crystal; symmetry; system; functional; IP [eV]; lab value
In2TeSe4; I4/m, No. 87; (100) face, Se-terminated, with Se and In2Te beneath, from the bulk band edges; HSE06; 6.60; -
Gd3Y13O24; C2; (21-1) surface, ending in 3 O over 3 O, 3 O, 3 O and Gd2Y4, from the bulk band edges; HSE06; 6.76; -
Nb2Ir2InSb; I-42d, No. 122; (001) face, terminated by 2 Ir, with Nb2InSb beneath, from the bulk band edges; HSE06; 4.89; -
huntite-type YAl3(BO3)4; -; (11-23) face, O-terminated, with 2 O beneath, from the bulk band edges; HSE06; 8.50; -
ordered Ga0.25Al1.75O3; R-3, No. 148; (10-11) face, terminated by 4 O, with 4 Al beneath, from the bulk band edges; HSE06; 8.03; -
double perovskite NaLa2OsO6; -; (001) face, terminated by half a plane of La, with O beneath, from the bulk band edges; r2SCAN; 2.75; -
Mg3HgSe4; Pmn21; (010) surface, ending in MgHgSe2 over Mg2Se2, from the bulk band edges; HSE06; 6.74; -
half-Heusler ScAuSn; F-43m; (311) surface, ending in half a plane of Au over Sn, from the bulk band edges; HSE06; 4.10; -
MgZn2O3; Cc, No. 9; (010) face, Zn2O2-terminated, with MgZnO2 beneath, from the bulk band edges; HSE06; 7.26; -
Ca4As2S; I-42d, No. 122; (100) face, terminated by half a plane of Ca, with 2 S beneath, from the bulk band edges; HSE06; 3.69; -
X2-Lu2SiO5; -; (10-1) face, O-terminated, with O and Lu beneath, from the bulk band edges; HSE06; 8.34; -
CaFe3O5; Cmcm, No. 63; (130) face, CaO-terminated, with 2 O beneath, from the bulk band edges; r²SCAN+U; 3.99; -
α-SnS; -; (100) face, Sn-terminated, with S beneath, from the bulk band edges; HSE06; 4.64; ionisation energy = 4.71 eV (single crystal, (100) face, XPS valence band edge and secondary electron cutoff)
BiMnSnO6; P42nm, No. 102; (100) face, O-terminated, with 2 O, BiMnSn, 2 O, O, O and 2 O beneath, from the bulk band edges; HSE06; 6.78; -
Mg3Te2Se; Cc, No. 9; (101) face, Mg-terminated, with MgTe2Se beneath, from the bulk band edges; HSE06; 6.38; -
Sr2Fe2OSe2F2; I4/mmm, No. 139; (101) face, terminated by half a plane of Fe, with Se beneath, from the bulk band edges; HSE06; 5.51; -